compound & symmetry & system & observed & functional & remark & result \\
\hline
ordered In$_{0.4}$Ga$_{0.2}$Al$_{0.4}$Sb & R3m, #160 & - & - & DFT (PBEsol) & doubtful: two programs disagree under PBEsol & lattice thermal conductivity κ$_{L}$ along c at room temperature 7.679 W/m-K \\
Cs$_{2}$RbIrO$_{6}$ & Fm-3m, #225 & - & - & TASK & doubtful & directional harmonic mean hole mass ⟨1/m$_{h}$*⟩⁻¹ 8.143 m0 \\
HfTa$_{5}$N$_{6}$ & P-6m2, #187 & - & - & HSE06 hybrid DFT & - & density of states N(E) averaged over approximately E$_{F}$ ± 0.4 eV 0.135 states/eV per atom \\
Co$_{3}$MgC & Pm-3m, #221 & in the unit cell of Co$_{3}$ZnC & - & HSE06 hybrid DFT & - & density of states N(E) averaged over approximately E$_{F}$ ± 0.2 eV 0.652 states/eV per atom; spin polarisation in the vicinity of the Fermi level -78.26 %; highest spin magnetic moment among all atomic sites 1.801 μ_B \\
tantalum monoxide & P4/nmm, #129 & - & - & HSE06 hybrid DFT & - & calculated energy gap 0.00 eV \\
SrAg$_{2}$SiS$_{3}$Se & P1, #1 & - & - & TASK & - & directional harmonic mean hole mass ⟨1/m$_{h}$*⟩⁻¹ 0.403 m0 \\
Co$_{2}$CuAl$_{5}$ & Pm, #6 & - & - & HSE06 hybrid DFT & - & density of states N(E) averaged over approximately E$_{F}$ ± 0.2 eV 0.202 states/eV per atom \\
HfVI$_{6}$ & C2/m, #12 & - & - & PBEsol+DMFT & - & calculated energy gap 1.56 eV \\
WTi$_{2}$TaC$_{4}$ & R3m, #160 & - & - & DFT (PBEsol) & - & wavenumber of the lowest-lying optical phonon at the Brillouin zone centre (negative if imaginary) 92.93 cm⁻¹ \\
ditantalum silicide & I4/mcm, #140 & biaxial ε$_{∥}$ = +3%, (001) plane & unstrained Ta2Si (I4/mcm): band gap 0 eV (metallic, no gap) & HSE06 hybrid DFT & - & calculated energy gap 0.00 eV \\
In$_{2}$C$_{3}$N$_{6}$ & C2/m, #12 & - & - & SCAN & - & calculated energy gap 1.39 eV \\
LaScRhSi$_{2}$ & I-4m2, #119 & - & - & HSE12s+SOC & - & density of states N(E) averaged over approximately E$_{F}$ ± 0.2 eV 0.389 states/eV per atom \\
half-Heusler NbIrGe & F-43m & - & - & RPA@r²SCAN & - & formation energy from the elements -0.63 eV/atom \\
ordered Hf$_{2.5}$Zr$_{0.5}$GaN & Amm2, #38 & in the unit cell of ZrV$_{5}$Ga$_{2}$N$_{2}$ & - & r2SCAN meta-GGA & - & wavenumber of the lowest-lying optical phonon at the Brillouin zone centre (negative if imaginary) 100.1 cm⁻¹ \\
MgHfPtZn & F-43m, #216 & - & - & SevenNet-l3i5 (machine-learned potential) & - & wavenumber of the lowest-lying optical phonon at the Brillouin zone centre (negative if imaginary) 49.72 cm⁻¹ \\
zinc blende magnesium telluride & - & - & band gap 3.6 eV & TASK & - & calculated energy gap 4.36 eV \\